DFT results

1. Lu3MnFeSb3O14 (R-3m), at the lattice parameters of La3MnFeSb3O14: DFT-PBEsol net spin moment 0.41 Bohr magnetons per atom
2. AsSCl (P-1), at the lattice parameters of AsSBr: vdW-DF theoretical direct band gap 2.064 eV
3. triuranium silicide (U3Si) (Pm-3m): PET-OMat-S (machine-learned potential) volume 19.2 Å³/atom; vs measured: volume 20.52 Å³/atom (diffraction)
4. ordered ZnGa0.5In0.5 (Pmma), at the lattice parameters of Zn2GaAl: DFT-PBEsol mean density of states in a window of roughly ±0.2 eV centred on E_F 0.295 states/eV per atom